Simulation summary

Formula & Space group & Case & Functional & Remark & Result & measured \\
\hline
AlMn & Pm$\bar{3}$m, No. 221 & Be replacing Al, 1 in every 16 substituted & HSE06 & - & electronic DOS in a window of about ±0.4 eV centered on the Fermi energy 0.306 states/eV per atom; spin polarisation of the electronic states near the Fermi level -49.34 %; net spin magnetization integrated over the cell 59.45 Bohr magnetons; largest local magnetic moment (spin contribution) 3.944 Bohr magnetons & - \\
InAl8 & I4/mmm & - & PBEsol & - & compression modulus 74 GPa & - \\
scheelite LuNbO$_4$ & I4$_1$/a, No. 88 & - & PBEsol & doubtful: the cell is unstable against strain in DFT & c$_{11}$ 281.9 GPa; c$_{12}$ 130.9 GPa; c$_{13}$ 73.05 GPa; c$_{33}$ 229.6 GPa; c$_{44}$ 32.98 GPa & - \\
Sr2SnO4 & Cmce & (110) surface, 10.4 Å film & WC & - & conduction band minimum below the vacuum level 2.88 eV & - \\
Ag3Cu4 & R3 & Au substituting for Cu (site 1 of 2), 1 in 16 & r²SCAN+SOC & - & electronic DOS in a window of about ±0.4 eV centered on the Fermi energy 0.276 states/eV per atom & - \\
stillwellite-type AsBBaO$_5$ & - & neutral O vacancy (next to 1 As), relative to the pure elements, supercell of 24 atoms & r2SCAN & - & energy of formation 2.19 eV & - \\
As$_2$Ti$_6$Zn (10$\bar{1}$0) & P$\bar{6}$2m, No. 189 & 17.8 Å thick film & PBEsol & - & computed energy gap 0.00 eV & - \\
chalcopyrite As$_2$GeMg & - & Cu replacing Ge, 1 in every 10 substituted & PET-OMat-S (machine-learned potential) & - & substitution energy E$_{sub}$ 1.65 eV & - \\
B$_2$CuRh$_5$Sc$_2$ & P4/mbm, No. 127 & Ni replacing Cu, 1 in every 4 substituted & PET-OMat-S (machine-learned potential) & - & substitution energy E$_{sub}$ 0.31 eV & - \\
PSYZn & - & neutral P-on-S antisite defect in a sheet, supercell of 32 atoms & r²SCAN+D3(BJ) & - & net spin magnetization integrated over the cell 1 Bohr magnetons & - \\
Au$_2$GaLa$_2$ & P4/mbm, No. 127 & - & PET-MAD-S 1.6 (machine-learned potential) & - & compression modulus 68 GPa & - \\
Mg2ZrTiN4 & P2/m & neutral Zr vacancy, 48-atom cell & r²SCAN0 & - & computed energy gap between occupied and unoccupied states 0.000 eV; net spin magnetization integrated over the cell 2 Bohr magnetons; largest local magnetic moment (spin contribution) 0.550 Bohr magnetons & - \\
Ba$_2$Sr$_7$ & P$\bar{3}$1m, No. 162 & neutral Sr-on-Ba antisite defect, Ba-rich case, periodic cell with 27 atoms & PBEsol & - & energy of formation -0.06 eV & - \\
BiLaO$_2$Se (010) & P2$_1$/m, No. 11 & 8.1 Å thick film & r2SCAN & - & ionization potential 4.39 eV & - \\
MnNi$_5$ & P$\bar{6}$2m, No. 189 & - & PBEsol & - & c$_{13}$ 120.6 GPa; c$_{33}$ 397.4 GPa; c$_{44}$ 74.10 GPa; largest local magnetic moment (spin contribution) 2.913 Bohr magnetons; polycrystalline Poisson's ratio ν (Hill average) 0.305; polycrystalline longitudinal sound velocity 5.949 km s⁻¹ & - \\
Cl$_4$Cs$_2$O$_2$Pu & C2/m, No. 12 & - & HSEsol & - & largest local magnetic moment (spin contribution) 1.671 Bohr magnetons & - \\
CuPt$_2$Ti$_3$ & P4/mmm, No. 123 & - & PET-OMAD-S (machine-learned potential) & - & c$_{44}$ 89.09 GPa; polycrystalline Poisson's ratio ν (Hill average) 0.325; polycrystalline longitudinal sound velocity 4.744 km s⁻¹; transverse sound velocity v$_t$ of the polycrystalline aggregate 2.417 km s⁻¹; θ$_D$ from elastic constants 330.1 K & - \\
Cs$_2$F$_7$Pa (001) & C2/c, No. 15 & 7.0 Å thick film & r²SCAN+SOC & doubtful: it includes the strain energy of another functional's geometry & surface energy γ 0.19 J/m^2 & - \\
Au$_3$Sb$_2$Sn & I4/mmm, No. 139 & - & PET-MAD-S 1.6 (machine-learned potential) & - & c$_{11}$ 96.06 GPa; c$_{12}$ 98.22 GPa; c$_{13}$ 51.98 GPa; c$_{33}$ 111.1 GPa; c$_{44}$ -4.51 GPa & - \\
As$_2$Ga$_4$InSb$_3$ & I$\bar{4}$m2, No. 119 & - & PBEsol & - & c$_{44}$ 36.54 GPa; polycrystalline Poisson's ratio ν (Hill average) 0.272; empirically estimated Vickers hardness 4.413 GPa; polycrystalline longitudinal sound velocity 4.106 km s⁻¹; transverse sound velocity v$_t$ of the polycrystalline aggregate 2.297 km s⁻¹; θ$_D$ from elastic constants 253.0 K & - \\
In$_3$Ir$_4$Sn$_3$ & P2/m, No. 10 & - & HSE06 & - & formation enthalpy -0.30 eV per atom & - \\
Sc2Se3 & P21/m & (100) surface, 13.0 Å film & revTPSS & doubtful: it includes the strain energy of another functional's geometry & surface energy γ 0.66 J/m^2 & - \\
STeW & - & Nb replacing W (6-fold site) in a sheet, 1 in every 12 substituted & r2SCAN & - & cell length a 3.382 Å; length of lattice vector b 5.828 Å; distance between the outermost atomic planes 3.714 Å; mean distance between the dopant and its 6 nearest neighbours 2.585 Å; change in the in-plane area per atom 0.896 % & - \\
Y6GeTe3Se2 & C2/m & (010) surface, 12.4 Å film & r2SCAN & - & surface energy γ 0.82 J/m^2 & - \\
AuCuLu$_2$ & Pmc2$_1$, No. 26 & - & r2SCAN & - & mean atomic volume 21.2 A^3/atom & - \\
Ag$_2$O$_3$ & Fdd2, No. 43 & - & HSE06 & - & cell length a 10.45 Å; length of lattice vector b 12.76 Å; cell parameter along the c axis 3.802 Å; mass density 6.915 g/cm³; average nearest-neighbor distance 1.960 Å; Ag–neighbour distance averaged over the 4 closest atoms 1.997 Å & a = 10.49, b = 12.869, c = 3.664 Å (diffraction, on the paper's own axes), density = 7.084 g/cm³ \\
IrTa$_3$Zr$_2$ & P6$_3$/mmc, No. 194 & - & HSE06 & - & electronic DOS in a window of about ±0.4 eV centered on the Fermi energy 0.476 states/eV per atom & - \\
Y3Co2 & P-3m1 & (10-11) surface, 9.8 Å film & HSE06 & - & computed energy gap 0.00 eV & - \\
AlPt$_9$Sn$_2$ & P4/mmm, No. 123 & neutral Sn vacancy, supercell of 24 atoms & OFR2 & - & electronic DOS in a window of about ±0.4 eV centered on the Fermi energy 0.634 states/eV per atom & - \\
Ir2In3 & P-3m1 & - & HSE06 & - & computed energy gap 0.00 eV & - \\
AlAs$_4$B$_2$In$_5$Sb$_4$ & Imm2, No. 44 & - & PET-OMat-S (machine-learned potential) & - & formation enthalpy 0.07 eV per atom & - \\
Cu$_8$GaY$_3$ & Cm, No. 8 & Pd replacing Cu (site 2 of 4), 1 in every 24 substituted & PBEsol & - & electronic DOS in a window of about ±0.4 eV centered on the Fermi energy 0.542 states/eV per atom & - \\